Computed values

formula	space group	case	method	remark	optical dielectric constant	observed
zinc-blende GaSb	F-43m	on the r2SCAN+rVV10 structure	HSE06	on the structure from r²SCAN+rVV10	13.7	electronic permittivity = 14.4 (table mostly at 300 K)
rutile-type ZnF2	-	-	B3LYP	-	2.31	-
tetragonal KN3	-	at the r2SCAN geometry	HSE06	on the structure from r²SCAN	2.47	electronic permittivity = 2.3
Li2SO4·H2O	P21	on the r2SCAN+D4 structure	r2SCAN	-	2.22	-
Sr2InNbO6	P21/c	-	HSEsol	-	4.12	-
Ba5Nb4O15	P-3m1	-	PBE0	-	4.33	-
β-Bi2Mo2O9	-	-	B3LYP	-	4.39	-
cubic Bi12GeO20	I23	geometry: r2SCAN-rVV10	r2SCAN	-	5.78	-
zinc blende AlSb	-	-	r2SCAN0	-	9.19	electronic permittivity = 10.2 (cubic)
tetragonal Gd2CuO4	I4/mmm	geometry optimized at the r²SCAN+U level	PBEsol+U	on the structure from r²SCAN+U	6.93	electronic permittivity = 5.9 (single crystal, in the basal plane, 300 K, infrared reflectance)
rock salt LiCl	Fm-3m	-	PBE+D3	-	3.03	electronic permittivity = 2.78
orthorhombic LiMgVO4	Cmcm	-	r2SCAN	-	3.38	-